DFT results

With DFT-r2SCAN, we obtain for LiLa4GaO8(1 1 0) (Cmmm, #65) a surface energy of 0.9 J/m².
With DFT-r2SCAN, we obtain for NaO3 (Imm2, #44) a volume of 13 Å³ per atom. In experiments on NaO3 (Imm2), the volume is 13.33 Å³/atom (diffraction).
With DFT-HSE06, we obtain for InO(OH) (Pmn21, #31) a calculated least direct gap of 3.53 eV. Experiment gives it an optical gap of 3.7 eV (at an unstated temperature, by diffuse reflectance, on a powder).
Calculations on La3ZrPd12(1 1 0) (Im-3m, #229) with DFT-r2SCAN yield a work function of 3.0 eV.
Calculations on LuHf5Si4 (Amm2, #38) with DFT-r2SCAN yield a calculated band gap of 0.0 eV.
With AMSET (on r²SCAN's bands), we obtain for ordered GaSe0.75S0.25 (P63mc, #186) a mobility of electrons in the photodiode of 134.3 cm²/(V s) and a mobility of holes in the photodiode of 74.9 cm²/(V s).
With r²SCAN+U, we obtain for La4Co3O9 (Pnma, #62) a largest atomic moment of 2.48 μB, a magnetisation of 0.00 T and a lead of parallel spins over the best other order of -64 meV per magnetic atom.
Calculations on RbZnAuS2 (Cccm, #66) (temperature: 300, mass of: Rb, mass: 55.0) with Boltzmann equation in r²SCAN, with Rb's mass set to 55 yield a share of the lattice thermal conductivity that is tunnelling between modes at 300 K by the Boltzmann equation in r2SCAN, with one element's mass changed of 12.37 %, a share of the heat-carrying phonons' scattering that is by four-phonon collisions at 300 K by the Boltzmann equation in r2SCAN, with one element's mass changed of 21.2 %, a free path beyond which half of the heat is carried at 300 K by the Boltzmann equation in r2SCAN, with one element's mass changed of 5.9 nm, a lattice thermal conductivity along a at 300 K by the Boltzmann equation in r2SCAN, with one element's mass changed of 1.12 W/(m K), a lattice thermal conductivity along b at 300 K by the Boltzmann equation in r2SCAN, with one element's mass changed of 0.38 W/(m K) and a lattice thermal conductivity along c at 300 K by the Boltzmann equation in r2SCAN, with one element's mass changed of 1.18 W/(m K).
With r²SCAN+U, we obtain for Li4Ti5V3O16 (P2/m, #10) (remark: the magnetic order is undecided) a largest atomic moment of 1.84 μB, a magnetisation of 0.00 T and a lead of parallel spins over the best other order of -12 meV per magnetic atom.
Calculations on Sc3Zr3N4 (C2/m, #12) with DFT-r2SCAN yield a magnetic moment of 0.0 μB per atom.
Calculations on SrZr4O9 (P4/n, #85) with DFT-HSE06 yield a calculated least direct gap of 5.33 eV, a calculated band gap with spin-orbit coupling of 5.18 eV, a density of 5.69 g/cm³ and an energy above competing phases of 105 meV/atom.
With r²SCAN+rVV10, we obtain for Nd3TaO7 (Cmcm, #63) (remark: 4f levels left out) a calculated band gap of 3.9 eV.
With DFT-r2SCAN, we obtain for the (116) surface of HoFe2Si2 (I4/mmm) a surface energy of 1.9 J/m².
With r²SCANh, we obtain for Ag2MgSiTe4 (I-42m, #121) (remark: without LO-TO splitting) a highest zone-center phonon of 359 cm⁻¹.
With DFT-r2SCAN, we obtain for TiVN (P4/nmm) a bulk modulus of 242 GPa.
Calculations on corundum-type Tl2O3 with PBE0 yield a magnetic moment of 0.0 μB per atom.